DFT results

* rhombohedral AuGaO4Zn2 (R3m, #160): r2SCAN volume 12.5 Å³/atom
* trigonal calcium chloride (P-3m1, #164): r2SCAN+rVV10 volume 27.6 Å³/atom; vs measured: CaCl2 (Pnnm): volume 28.09 Å³/atom (diffraction)
* monoclinic MnAsO4·H2O (C2/c, #15): PBEsol volume 10.6 Å³/atom; vs measured: volume 9.94 Å³/atom (4 K, diffraction)
* monoclinic iron(II) iodide (C2/m, #12): r2SCAN+U volume 34.4 Å³/atom
* monoclinic Co5K3S9 (Cm, #8): r2SCAN volume 18.5 Å³/atom
* monoclinic Cs2CuSb (C2/m, #12): r2SCAN volume 42.1 Å³/atom
* CsCl-type TmAu (Pm-3m): r2SCAN volume 21.9 Å³/atom; vs measured: volume 21.80 Å³/atom (diffraction)
* monoclinic AlLu3O6 (P2_1/c, #14): HSE06 volume 11.5 Å³/atom
* monoclinic AgIn2LiPo4 (Pc, #7): r2SCAN+rVV10 volume 36.1 Å³/atom
* hexagonal B6Lu2Rh9 (P6/mmm, #191): r2SCAN volume 13.3 Å³/atom
* AgFe3O6 (C2/m): r2SCAN+U volume 12.5 Å³/atom
* rhombohedral silver aluminum sulfide (R-3m, #166): r2SCAN+rVV10 volume 17.1 Å³/atom; vs measured: AgAlS2 (P3m1): volume 18.14 Å³/atom (diffraction)
* hexagonal GdPdSb (P6_3mc, #186): r2SCAN volume 22.9 Å³/atom
* orthorhombic barium manganese fluoride (Cmc2_1, #36): PBE volume 16.5 Å³/atom; vs measured: volume 15.93 Å³/atom (245 K, diffraction)
* tetragonal Al2Mn2Si2Zn (I4/mmm, #139): r2SCAN volume 12.2 Å³/atom
* trigonal GdMg2N2 (P-3m1, #164): r2SCAN volume 13.3 Å³/atom
* U4Os7Ge6 (Im-3m): PBE volume 17.1 Å³/atom
* SrNi5GeSi2 (Cmcm), no spin: r2SCAN volume 14.4 Å³/atom
* tetragonal lithium perchlorate (I-42m, #121): HSEsol volume 12.2 Å³/atom; vs measured: LiClO4 (Pnma): volume 11.91 Å³/atom (173 K, diffraction)
* orthorhombic As2Ba2Be (Cmce, #64): r2SCAN volume 32.8 Å³/atom
* monoclinic Cr5CsSe8 (C2/m, #12): PBE volume 22.4 Å³/atom
* tetragonal Cu3KO4 (P4/mmm, #123): r2SCAN+rVV10 volume 13.8 Å³/atom
* orthorhombic FeH6Li2 (Imm2, #44): r2SCAN volume 7.8 Å³/atom
* rhombohedral Pd3Se2Tl2 (R-3m, #166): r2SCAN volume 21.3 Å³/atom